Task: estimate the PET-OMat-S+D3(BJ) (machine-learned potential) result for Zn6S5Se in C222.
Answer: average lattice thermal conductivity at 300 K 19.70 W/(m·K) and average lattice thermal conductivity of the isotopically pure crystal at 300 K 21.23 W/(m·K)

Q: What does PET-MAD-S 1.6 (machine-learned potential) give for lanthanum sesquioxide (La<sub>2</sub>O<sub>3</sub>) in No. 167?
A: The average lattice thermal conductivity at 300 K is 6.089 W/(m·K), the κ<sub>lat</sub> ⊥ c at 300 K is 6.607 W/(m·K), the lattice thermal conductivity in the c direction at 300 K is 5.054 W/(m·K) and the average lattice thermal conductivity of the isotopically pure crystal at 300 K is 6.090 W/(m·K).

Task: estimate the PET-OMat-S (machine-learned potential) result for ordered Ge<sub>0.5</sub>Si<sub>2.5</sub>N<sub>4</sub> in No. 216 (uniaxial strain ε = -1.6% along [111]).
Answer: average lattice thermal conductivity at 300 K 72.43 W/(m·K), κ<sub>lat</sub> ⊥ c at 300 K 72.17 W/(m·K), lattice thermal conductivity in the c direction at 300 K 72.96 W/(m·K) and average lattice thermal conductivity of the isotopically pure crystal at 300 K 77.77 W/(m·K)

Q: What does PET-OMat-S (machine-learned potential) give for ordered AlP<sub>0.6</sub>As<sub>0.4</sub> in No. 160 ((0001) biaxial strain, ε = +1.2%)?
A: The average lattice thermal conductivity at 300 K is 42.20 W/(m·K), the κ<sub>lat</sub> ⊥ c at 300 K is 50.43 W/(m·K) and the average lattice thermal conductivity of the isotopically pure crystal at 300 K is 42.20 W/(m·K).

Task: estimate the PET-OMat-S (machine-learned potential) result for SrMgO2 in R-3m.
Answer: average lattice thermal conductivity at 300 K 3.683 W/(m·K), κ<sub>lat</sub> ⊥ c at 300 K 3.310 W/(m·K), lattice thermal conductivity in the c direction at 300 K 4.428 W/(m·K) and average lattice thermal conductivity of the isotopically pure crystal at 300 K 3.692 W/(m·K)

Q: What does PET-MAD-S 1.6+D3(BJ) (machine-learned potential) give for ordered Mg<sub>0.5</sub>Zn<sub>0.5</sub>O in No. 160?
A: The average lattice thermal conductivity at 300 K is 46.44 W/(m·K), the κ<sub>lat</sub> ⊥ c at 300 K is 52.55 W/(m·K), the lattice thermal conductivity in the c direction at 300 K is 34.22 W/(m·K) and the average lattice thermal conductivity of the isotopically pure crystal at 300 K is 50.81 W/(m·K).

Q: What does PET-OMat-S (machine-learned potential) give for ordered Mg<sub>0.75</sub>Cd<sub>0.25</sub>Te in No. 215 (at 4 gigapascals)?
A: The average lattice thermal conductivity at 300 K is 2.323 W/(m·K) and the average lattice thermal conductivity of the isotopically pure crystal at 300 K is 2.347 W/(m·K).

Task: estimate the DFT (PBEsol) result for ordered Cd<sub>0.5</sub>Hg<sub>0.5</sub>S in No. 31 (remark: doubtful: two programs disagree under PBEsol).
Answer: average lattice thermal conductivity at 300 K 1.623 W/(m·K) and average lattice thermal conductivity of the isotopically pure crystal at 300 K 1.636 W/(m·K)

Q: What does PET-OMat-S (machine-learned potential) give for AlGaScN<sub>3</sub> in No. 44 (uniaxial strain ε = -1.5% along [010])?
A: The average lattice thermal conductivity at 300 K is 6.380 W/(m·K) and the average lattice thermal conductivity of the isotopically pure crystal at 300 K is 6.391 W/(m·K).

Q: What does PET-MAD-S 1.6 (machine-learned potential) give for chalcopyrite BeGeN<sub>2</sub> ((100) biaxial strain, ε = +0.8%)?
A: The average lattice thermal conductivity at 300 K is 73.15 W/(m·K), the κ<sub>lat</sub> ⊥ c at 300 K is 71.53 W/(m·K), the lattice thermal conductivity in the c direction at 300 K is 76.37 W/(m·K) and the average lattice thermal conductivity of the isotopically pure crystal at 300 K is 87.63 W/(m·K).

Task: estimate the PET-OMat-S (machine-learned potential) result for MgZn2S3 in I-4m2 (at 2 GPa).
Answer: average lattice thermal conductivity at 300 K 15.87 W/(m·K), κ<sub>lat</sub> ⊥ c at 300 K 17.51 W/(m·K) and average lattice thermal conductivity of the isotopically pure crystal at 300 K 16.50 W/(m·K)

Task: estimate the PET-MAD-S 1.6+D3(BJ) (machine-learned potential) result for aluminium monoselenide (AlSe) in No. 160.
Answer: average lattice thermal conductivity at 300 K 26.45 W/(m·K), κ<sub>lat</sub> ⊥ c at 300 K 38.45 W/(m·K), lattice thermal conductivity in the c direction at 300 K 2.458 W/(m·K) and average lattice thermal conductivity of the isotopically pure crystal at 300 K 29.58 W/(m·K)

Q: What does PET-OMAD-S (machine-learned potential) give for Ga<sub>3</sub>P<sub>2</sub>As in No. 12?
A: The average lattice thermal conductivity at 300 K is 20.30 W/(m·K) and the average lattice thermal conductivity of the isotopically pure crystal at 300 K is 20.68 W/(m·K).

Q: What does PET-MAD-S 1.6+D3(BJ) (machine-learned potential) give for PtSnS<sub>4</sub> in No. 156 (superlattice with a 1 + 1 repeat)?
A: The average lattice thermal conductivity at 300 K is 35.01 W/(m·K), the κ<sub>lat</sub> ⊥ c at 300 K is 51.61 W/(m·K), the lattice thermal conductivity in the c direction at 300 K is 1.800 W/(m·K) and the average lattice thermal conductivity of the isotopically pure crystal at 300 K is 36.37 W/(m·K).

Q: What does PET-MAD-S 1.6 (machine-learned potential) give for magnesium aluminium oxide spinel in No. 227 (uniaxial strain ε = -0.8% along [110])?
A: The average lattice thermal conductivity at 300 K is 34.12 W/(m·K) and the average lattice thermal conductivity of the isotopically pure crystal at 300 K is 34.58 W/(m·K).
Experiment gives unstrained MgAl2O4 (Fd-3m) a thermal conductivity of 19 W/(m K) (295 K).

Task: estimate the PET-MAD-S 1.6+D3(BJ) (machine-learned potential) result for trigonal elemental selenium in No. 152 (uniaxial strain ε = +1% along [0001]).
Answer: average lattice thermal conductivity at 300 K 1.635 W/(m·K), κ<sub>lat</sub> ⊥ c at 300 K 0.588 W/(m·K), lattice thermal conductivity in the c direction at 300 K 3.731 W/(m·K) and average lattice thermal conductivity of the isotopically pure crystal at 300 K 1.658 W/(m·K)
Experimentally, unstrained Se (P3121) has a thermal conductivity of 2.04 W/(m K) (300 K). Experimentally, unstrained Se (gray (trigonal), P3121) has a thermal conductivity of 1.31 W/(m K) (in the basal plane, 298 K). Experimentally, unstrained Se (gray, P3121) has a thermal conductivity of 4.52 W/(m K) (along c, 300 K).

Task: estimate the r2SCAN meta-GGA result for hexagonal LiZnSb in P63mc.
Answer: average lattice thermal conductivity at 300 K 2.182 W/(m·K), κ<sub>lat</sub> ⊥ c at 300 K 2.068 W/(m·K), lattice thermal conductivity in the c direction at 300 K 2.409 W/(m·K) and average lattice thermal conductivity of the isotopically pure crystal at 300 K 2.193 W/(m·K)

Task: estimate the PET-MAD-S 1.6+D3(BJ) (machine-learned potential) result for 3R-gallium monoselenide.
Answer: average lattice thermal conductivity at 300 K 19.34 W/(m·K), κ<sub>lat</sub> ⊥ c at 300 K 28.10 W/(m·K), lattice thermal conductivity in the c direction at 300 K 1.804 W/(m·K) and average lattice thermal conductivity of the isotopically pure crystal at 300 K 20.45 W/(m·K)
Experimentally, GaSe (P-6m2) has a thermal conductivity of 16.2 W/(m K) (single crystal, in the basal plane, 300 K, read from curves of Guseinov & Rasulov 1966) and a thermal conductivity of 2 W/(m K) (single crystal, along c, 300 K, read from curves of Guseinov & Rasulov 1966). Experimentally, GaSe (phase not stated) has a thermal conductivity of 9 W/(m K) (in the basal plane).

Q: What does PET-OMAD-S+D3(BJ) (machine-learned potential) give for Ga5AlP6 in P3m1?
A: The average lattice thermal conductivity at 300 K is 53.74 W/(m·K), the κ<sub>lat</sub> ⊥ c at 300 K is 59.64 W/(m·K), the lattice thermal conductivity in the c direction at 300 K is 41.94 W/(m·K) and the average lattice thermal conductivity of the isotopically pure crystal at 300 K is 56.44 W/(m·K).

Q: What does DFT (PBEsol) give for ordered Sr<sub>0.5</sub>Ca<sub>0.5</sub>O in No. 129 (superlattice with a 4 + 4 repeat)?
A: The average lattice thermal conductivity at 300 K is 6.049 W/(m·K), the κ<sub>lat</sub> ⊥ c at 300 K is 6.406 W/(m·K), the lattice thermal conductivity in the c direction at 300 K is 5.335 W/(m·K) and the average lattice thermal conductivity of the isotopically pure crystal at 300 K is 6.069 W/(m·K).

Q: What does r2SCAN meta-GGA give for MgZn3O4 in Cmmm?
A: The average lattice thermal conductivity at 300 K is 9.903 W/(m·K) and the average lattice thermal conductivity of the isotopically pure crystal at 300 K is 10.02 W/(m·K).

Task: estimate the DFT (PBEsol) result for CaSr<sub>5</sub>O<sub>6</sub> in No. 12 (remark: doubtful: two programs disagree under PBEsol).
Answer: average lattice thermal conductivity at 300 K 5.843 W/(m·K) and average lattice thermal conductivity of the isotopically pure crystal at 300 K 5.854 W/(m·K)

Task: estimate the PET-MAD-S 1.6 (machine-learned potential) result for calcium monoselenide (CaSe) in No. 160.
Answer: average lattice thermal conductivity at 300 K 5.476 W/(m·K), κ<sub>lat</sub> ⊥ c at 300 K 5.558 W/(m·K), lattice thermal conductivity in the c direction at 300 K 5.310 W/(m·K) and average lattice thermal conductivity of the isotopically pure crystal at 300 K 5.711 W/(m·K)

Task: estimate the PET-OMat-S+D3(BJ) (machine-learned potential) result for titanium(IV) oxide (TiO<sub>2</sub>) in No. 59.
Answer: average lattice thermal conductivity at 300 K 12.14 W/(m·K) and average lattice thermal conductivity of the isotopically pure crystal at 300 K 12.22 W/(m·K)
Experiment gives TiO2 (P42/mnm) a thermal conductivity of 8.4 W/(m K) (polycrystal, 300 K, sample density 4157 kg/m3).